Simulation summary

rhombohedral TaLi$_6$RbO$_6$ (R$\bar{3}$m, #166), (12$\bar{3}$2)-oriented surface / r2SCAN meta-GGA / surface energy γ: 0.8 J/m2
rhombohedral ordered LiTa$_{0.75}$Nb$_{0.25}$O$_3$ (R3, #146), Ge incorporated on the Nb sublattice / r2SCAN, against HSE06's band edges / donor CTL below the CB minimum: 4.05 eV / acceptor energy level E$_A$ measured from the top of the valence band: 1.13 eV / ionisation energy of the defect's deepest level with respect to the closer band edge: 1.13 eV
orthorhombic CsScSe$_2$O$_6$ (Pnma, #62) / r2SCAN+rVV10 / ΔH$_f$: -1.9 eV atom⁻¹
YFe4Ge2 (Pnnm) / r2SCAN+rVV10 / maximum on-site magnetic moment: 2.69 Bohr magnetons / μ$_{0M}$: 1.09 T / unsigned degree of spin polarisation at E$_F$: 14 % / min(E$_{non}$-FM) − E$_{FM}$: 19 meV per magnetic atom [measured: ordered moment 0.63 μB (polycrystal, for Fe, 1.5 K, neutron powder diffraction)]
CrB-type HfAl (Cmcm) / GGA-PBEsol / ΔH$_f$: -0.4 eV atom⁻¹ [measured: formation enthalpy -79.79 kJ/mol (direct synthesis calorimetry)]
Co3PbSn5 (C2/m) / r2SCAN meta-GGA / mass density: 8.21 g/cm³ / cohesion energy: 3.58 eV atom⁻¹ / N(E$_F$): 0.18 per eV per atom
Be2Si2As3P (C2), C on As's site / the study of a defect (r2SCAN, against HSE06's band edges) / E$_{form}$ (mid-gap Fermi level, growth conditions favoring the defect): 1.59 eV
TiSi15S32 (I-4), pH: 7 / a Pourbaix diagram (r2SCAN, with tabulated energies of ions and oxides) / ΔG$_{pbx}$ (pH 7, 1.23 V): 6.49 eV atom⁻¹ / fraction of non-O, non-H atoms dissolved or released as gas at pH 7 and 1.23 V: 98 % / V(O-containing solid products)/V(parent) at pH 7, E = 1.23 V: 0.0
monoclinic CuPd$_5$Ba$_{12}$ (C2/m, #12) / r2SCAN+rVV10 / E$_{surf}$ for the lowest-energy termination of the most easily formed face: 0.28 J/m2 / work function of the most stable termination of the lowest-energy surface: 2.48 eV
monoclinic Pb$_6$Se$_5$ (C2/m, #12), neutral Pb monovacancy / r2SCAN+rVV10 / change in net spin moment caused by a single vacancy: 0.00 Bohr magnetons
tetragonal Ni$_{12}$Fe$_3$Ge (P4/mmm, #123), (114)-oriented surface / r2SCAN meta-GGA (remark: on (114), O next to Fe, H to Fe and Ni) / energy barrier for dissociating gaseous H$_2$O on the surface (r²SCAN): 0.35 eV / activation barrier E$_a$ for H$_2$O(ads) dissociation calculated with the r2SCAN functional: 0.85 eV / E$_{TS}$ for H$_2$O dissociation in r2SCAN: 0.352 eV
orthorhombic IrNi$_2$ (Immm, #71), (015)-oriented surface / r2SCAN meta-GGA / surface energy γ: 2.3 J/m2
orthorhombic AlPt$_3$Fe$_2$ (Cmmm, #65), (132)-oriented surface / RPBE / oxygen adsorption energy calculated with the RPBE functional: -0.05 eV
orthorhombic MoYB$_4$ (Pbam, #55) / HSE06 hybrid DFT / computed bandgap: 0.5 eV [measured: band gap 0.28 eV (resistivity vs temperature)]
TaFeGe (Pnma) / GGA-PBEsol / volume: 14 Å^3/atom
orthorhombic PdK$_2$Se$_2$ (Immm, #71) / HSE06 hybrid DFT / computed minimum direct band gap: 2.35 eV / computed band gap including spin-orbit coupling: 1.63 eV
cubic BiNiHf (F$\bar{4}$3m, #216) / r2SCAN+rVV10 / ΔH$_f$: -0.3 eV atom⁻¹
monoclinic MoP$_2$O$_7$ (C2, #5) / r2SCAN+U / mass density: 3.71 g/cm³ / E$_{hull}$ (compound itself excluded from the hull): 20 meV atom⁻¹
monoclinic CaAs$_3$ (C2/m, #12) / HSE06 hybrid DFT / magnetization M: 0.0 μB per atom
Al27BiP26 (F-43m, cubic) / B3LYP / computed band gap including spin-orbit coupling: 2.35 eV / mass density: 2.51 g/cm³ / E$_{hull}$ (compound itself excluded from the hull): 19 meV atom⁻¹
monoclinic Zn$_2$Sr$_2$As$_3$ (C2/m, #12), (010)-oriented surface, atoms: as cut / r2SCAN+rVV10 / ionization potential (semilocal DFT): 3.75 eV / EA (semi-local DFT): 3.40 eV
YPtGa3 (I4mm), neutral Y vacancy, Y-rich / r2SCAN meta-GGA / E$_{form}$: 4.0 eV
Gd11Al20SbO48 (F222), gap: HSE06, wavelength: 589, thickness: 500 / r2SCAN with independent particles and HSE06's gap, at long wavelengths / index of refraction n(λ → ∞) at the independent-particle level: 1.88 / independent-particle birefringence Δn in the long-wavelength limit: 0.002
orthorhombic MoK$_2$F$_5$ (P2$_1$2$_1$2$_1$, #19) / r2SCAN+U / mass density: 3.35 g/cm³ / E$_{hull}$ (compound itself excluded from the hull): -3 meV atom⁻¹